Simulation summary

Formula, Space group, System, Functional, Remark, Result, measured
Ag16Cu8NiO32P7, P1, -, DFT-r2SCAN, -, volume per atom 12.8 Å3/atom, -
magnesium tantalate, P42/mnm, -, "a hybrid's calculation of manganese's light (HSE06 ΔSCF on r2SCAN+U's structure, scaled to measurement)", -, Mn²⁺ emission energy 1.714 eV, -
Cu3KTe2, C2/m, -, DFT-r2SCAN, -, volume per atom 23.6 Å3/atom, volume 23.66 Å³/atom (diffraction)
AlAu5Ag, P4/mmm, (001) surface plane, DFT-r2SCAN, -, specific surface energy 1.04 J m⁻², -
CdHg2S3, Cc, (22-1) surface plane, r2SCAN+rVV10, -, specific surface energy 0.48 J m⁻², -
Sn16Cu47Cr, Cm, -, DFT-r2SCAN, -, incompressibility 123 GPa, -
Ba3AuIn, Fmmm, -, DFT-r2SCAN, -, shear modulus G 11 GPa; elastic modulus 29 GPa, -
Ga8ZnMg15P8N32, P1, -, r2SCANh, -, net magnetization 0.00 μ_B/atom, -
Ir2Ca2Si, C2/c, "(11-1) surface plane, slab: large", DFT-r2SCAN, -, adsorption energy E_ads of H at the r2SCAN level -0.86 eV; DFT-r2SCAN OH adsorption energy -1.84 eV; r2SCAN adsorption energy of H relative to that of OH 0.97 eV, -
AuMgGd, P-62m, -, DFT-r2SCAN, -, formation energy per atom -0.69 eV atom⁻¹, -
mercurous azide, P21/c, (12-1) surface plane, r2SCAN+rVV10, -, specific surface energy 0.30 J m⁻², -
RuAl6Lu17O36, P1, (-111) surface plane, DFT-r2SCAN, may be polar, specific surface energy 1.64 J m⁻², -